- ordered CoP0.5As0.5 (P-6m2): PET-OMat-S (machine-learned potential) lowest optical phonon at the zone centre (negative if imaginary) 124.9 cm⁻¹
- 4H-SiC, +1.6% uniaxial deformation along [1-100]: PBE+D3 theoretical band gap 2.23 eV; vs experimental value: unstrained SiC (4H, P63mc): band gap = 3.2 eV (indirect)
- copper oxide Cu2O (Pn-3m), -0.75% uniaxial deformation along [001]: MACE-MPA-0+D3(BJ) (machine-learned potential) lowest optical phonon at the zone centre (negative if imaginary) 48.87 cm⁻¹
- ordered W0.5Mo0.5Te2, nanosheet: DFT-HSE06 theoretical band gap 1.54 eV
- zirconium molybdenum nitride Zr2MoN3 (P-3m1): PET-OMAD-S (machine-learned potential) (remark: without LO-TO splitting) highest zone-center phonon 559 cm⁻¹
- gallium nitride GaN: DFT-PBEsol static dielectric constant 10.4; vs experimental value: static permittivity = 8.9 (300 K)
- Ni (Fm-3m): DFT-PBE volume 10.9 Å³ per atom; vs experimental value: volume = 10.94 Å³/atom (diffraction)
- silver antimonide Ag3Sb (Pm-3m): DFT (LDA) (remark: doubtful) mean Fermi velocity 10.65 10⁵ m/s
- L12 Ni3Au: DFT (LDA) (remark: without LO-TO splitting) highest zone-center phonon 265 cm⁻¹
- titanium molybdenum nitride TiMo3N4 (P2/m): MACE-MPA-0 (machine-learned potential) bulk modulus 372 GPa
- wurtzite AlN (P63mc), -0.75% biaxial strain in the (0001) plane: LAK volume 10.4 Å³ per atom; vs experimental value: unstrained AlN (P63mc): volume = 10.43 Å³/atom (diffraction)
- Ti-Al compound TiAl2 (P-3m1): DFT-PBEsol density of states within about 0.2 eV of the Fermi level 0.928 states/eV per atom, Drude plasma energy (mean over directions) 5.441 eV, Drude plasma energy (in the basal plane) 5.808 eV, Drude plasma energy (along c) 4.618 eV, resistivity times mean free path, ρλ (mean over directions) 7.752 10⁻¹⁶ Ω m², resistivity times mean free path, ρλ (in the basal plane) 6.958 10⁻¹⁶ Ω m²
- NaCrSe2 (R-3m), +1.5% uniaxial strain along [1-100], other dimensions held: DFT-PBEsol magnetic moment 0.75 μB per atom; vs experimental value: unstrained NaCrSe2 (R-3m): saturation moment per atom = 0.75 μB (single crystal, in a saturating field, 2 K, SQUID magnetometry)
- HfSiS (P4/nmm): DFT-PBE bulk modulus 139 GPa
- Pt4SSeTe6 (Pm): rev-vdW-DF2 density 9.558 g/cm³, mean distance to the nearest neighbour 2.606 Å, lattice constant a 5.733 Å, lattice constant b 3.933 Å, lattice constant c 12.77 Å, β of the conventional cell 90.77 °
- La2Zr2O7 (Fd-3m), -1.6% uniaxial strain along [001]: DFT (LDA) electron effective mass 0.87 electron masses